Computed values

vdW-DF-cx run on Mo4AlPt3 in Amm2 finished: DOS within ~0.2 eV of EF = 0.619 states/eV per atom
r2SCAN run on Mg3Zn3S2Te3Se in Cm finished: calculated min. direct gap = 2.036 eV
HISS run on tetragonal zirconium palladium arsenide Zr2PdAs3 in #115 finished: calculated electronic band gap = 0.00 eV
HSE06 run on RuCuGaAl in F-43m finished: V/N = 13.3 Å³ per atom
r²SCAN+D3(BJ) run on orthorhombic strontium palladium hydride SrPdH4 in #71 finished: ε∞ (isotropic average) = 5.038, directionally averaged long-wavelength refractive index = 2.245
MACE-MPA-0 (machine-learned potential) run on cubic titanium germanide Ti7Ge in #200 (remark: without LO-TO splitting) finished: maximum zone-center phonon frequency (no LO-TO splitting) = 242 1/cm
PET-OMat-S (machine-learned potential) run on tetragonal Rh-Ag-In compound Rh2AgIn in #123 finished: K0 = 142 GPa
HSE06 run on La3O4Cl in P4/mmm finished: calculated electronic band gap = 3.93 eV
LDA run on cubic cobalt gallium germanide CoGaGe in #216 finished: DOS within ~0.2 eV of EF = 0.615 states/eV per atom, average electron speed at the Fermi level = 6.151 10⁵ m/s, modulus of rigidity (Hill average) = 47.34 GPa, Hill-averaged Young's modulus = 128.7 GPa, elastic stiffness c11 = 205.5 GPa, elastic stiffness c12 = 124.9 GPa
PBEsol run on TaV2Ru in F-43m finished: elastic Debye temperature θD = 396.6 K
r2SCAN run on tetragonal Cu-Co-Pt-Ni compound Cu2Co2PtNi in #123, ε_biax = +1% in the (001) plane finished: (001) out-of-plane strain = -1.419 %
r²SCAN+D3(BJ) run on ZrPt2S5Se in P3m1 finished: ρ_calc = 6.604 g cm⁻³, mean nearest-neighbour distance = 2.458 Å, unit-cell parameter a = 3.601 Å, cell parameter along the c axis = 16.14 Å, mean distance d_avg of the 6 nearest atoms from the Zr site = 2.601 Å
HSE06 run on Tl2MgSiS4 in I-42m finished: ρ_calc = 4.994 g cm⁻³, mean nearest-neighbour distance = 2.439 Å, unit-cell parameter a = 7.880 Å, cell parameter along the c axis = 6.312 Å, mean distance d_avg of the 14 nearest atoms from the Tl site = 3.516 Å
HSE06 run on tetragonal palladium oxide, +2% uniaxial strain parallel to [001] finished: V/N = 12.4 Å³ per atom; vs observed: unstrained PdO (P42/mmc): volume 12.23 Å³/atom (diffraction)
LDA run on tetragonal CdGeSe2 in #123 finished: DOS within ~0.2 eV of EF = 0.140 states/eV per atom
HSEsol run on tetragonal Hf-Rh-Ag-Au compound Hf8Rh2AgAu in #139 finished: DOS within ~0.4 eV of EF = 0.440 states/eV per atom, mixing enthalpy with respect to P4/mmm Hf4RhAu and P4/mmm Hf4RhAg = -1.798 meV per atom